Computed values

HfNbTiN3 (space group I4mm, No. 107), at the lattice parameters of HfZrTiN3; DFT-PBEsol; calculated band gap Eg: 0.0 eV
PdAsS (space group P213, No. 198); PET-OMAD-S (machine-learned potential) (remark: without LO-TO splitting); highest optical phonon frequency at Γ: 321 cm^-1
W3Ta (space group P42/mmc, No. 131); DFT-PBEsol; mean density of states in a window of roughly ±0.2 eV centred on EF: 0.643 states/eV per atom; GH: 113.2 GPa; E_Hill: 300.3 GPa; elastic tensor component C11: 560.9 GPa; elastic tensor component C12: 158.6 GPa; elastic tensor component C13: 159.6 GPa
ZnSiN2 (space group P3m1, No. 156), (0001) biaxial strain, ε = +2%; DFT-PBEsol; atomic volume: 11 Å^3/atom
rock-salt PbTe (space group Fm-3m, No. 225); DFT-PBEsol; calculated band gap Eg: 0.6 eV; vs measured: band gap = 0.31 eV (direct)
hcp Sr (space group P63/mmc, No. 194); DFT-PBEsol; lattice parameter a: 4.179 angstrom; unit-cell parameter c: 6.916 angstrom; crystal density: 2.781 g/cm3; mean NN distance: 4.179 angstrom; vs measured: a = 4.32, c = 7.06 Å (β (hcp), high-temperature phase), density = 2.55 g/cm³ (hcp, 521 K, X-ray)
alpha-Ta2C (space group P-3m1), at 3 GPa; DFT-PBEsol; ΔV/V0: -1.068 %
BeZnS2 (space group P3m1, No. 156); SevenNet-0 (machine-learned potential); GH: 35.85 GPa; E_Hill: 92.91 GPa; elastic tensor component C11: 122.5 GPa; elastic tensor component C12: 54.05 GPa; elastic tensor component C13: 44.04 GPa; elastic tensor component C33: 154.6 GPa
SiSn (space group Imm2, No. 44); GFN1-xTB (tight binding); atomic volume: 29 Å^3/atom
Sc2InN3 (space group P-3m1); DFT-PBEsol; atomic volume: 12 Å^3/atom
zinc-blende ZnTe, (001) biaxial strain, ε = +1%; LAK; atomic volume: 30 Å^3/atom; vs measured: unstrained ZnTe (F-43m): volume = 28.22 Å³/atom (diffraction)
NaPF6 (space group Fm-3m, No. 225), (001) biaxial strain, ε = +1.5%; vdW-DF-C09; atomic volume: 15 Å^3/atom; vs measured: unstrained NaPF6 (Fm-3m): volume = 13.79 Å³/atom (diffraction)
Al3PSb2 (space group P3m1, No. 156); DFT-PBEsol (remark: doubtful: the gap is so narrow that the bands may be inverted); conduction-band effective mass: 0.14 m_e
zinc-blende ZnSe, (001) biaxial strain, ε = -2%; PBEsol on HSE06 bands + SOC; one-third of the trace of the electron mobility tensor at 300 K: 826.7 cm² V⁻¹ s⁻¹; average electron mobility in the strained plane at 300 K: 825.0 cm² V⁻¹ s⁻¹; out-of-plane component of the electron mobility μn under in-plane strain (300 K): 830.2 cm² V⁻¹ s⁻¹; p-type carrier mobility at 300 K (orientational average): 109.0 cm² V⁻¹ s⁻¹; hole mobility at 300 K averaged over directions in the strained plane: 121.7 cm² V⁻¹ s⁻¹; out-of-plane hole mobility at 300 K (normal to the strain plane): 83.52 cm² V⁻¹ s⁻¹; vs measured: unstrained ZnSe (F-43m): electron mobility = 0.053 m²/(V s) (300 K); unstrained ZnSe (zincblende, F-43m): hole mobility = 28 cm²/(V s) (300 K, intrinsic)
Al2AsSb (space group P-4m2, No. 115); DFT (r2SCAN) (remark: without LO-TO splitting); highest optical phonon frequency at Γ: 364 cm^-1
Li3Al2 (space group R-3m, No. 166); RPBE; mean density of states in a window of roughly ±0.2 eV centred on EF: 0.201 states/eV per atom
3R-AgInO2; DFT-PBEsol; GH: 31.58 GPa; E_Hill: 87.39 GPa; elastic tensor component C11: 172.8 GPa; elastic tensor component C12: 74.08 GPa; elastic tensor component C13: 90.50 GPa
W2Mo (space group P-3m1); DFT-PBEsol; ρλ perpendicular to the c-axis: 7.372 10⁻¹⁶ Ω m²; bulk resistivity × MFP, c direction: 7.078 10⁻¹⁶ Ω m²
ω-Ti, (0001) biaxial strain, ε = -0.5%; DFT-PBEsol; ρλ perpendicular to the c-axis: 12.55 10⁻¹⁶ Ω m²; bulk resistivity × MFP, c direction: 15.29 10⁻¹⁶ Ω m²; strain energy: 0.680 meV per atom; half-trace of the in-plane stress tensor (compression negative): -1.350 GPa
zinc-blende BP, P = 10 GPa; GFN1-xTB (tight binding); conduction-band effective mass: 0.51 m_e; vs measured: BP (zincblende, F-43m) at ambient pressure: electron mass = 0.67 m_e (300 K)
AgCuTi (space group P3m1, No. 156); PET-OMat-S (machine-learned potential); lowest optical-branch frequency at the BZ center (negative for an imaginary mode): 73.93 cm^-1
VMoC (space group I-4m2, No. 119); DFT-PBEsol; E_f: -0.3 eV per atom
KLaS2 (space group R-3m, No. 166); DFT-PBEsol; atomic volume: 28 Å^3/atom; vs measured: volume = 28.79 Å³/atom (300 K, diffraction)
Ti2AlB (space group P63/mmc, No. 194), at the lattice parameters of Ti2AlC; DFT-PBEsol; ab-plane electron-phonon resistivity at 300 K: 26.22 μΩ-cm; e-ph resistivity at 300 K (I ∥ c): 85.69 μΩ-cm; λep: 0.567; average distance an electron travels between collisions at 300 K: 3.330 nm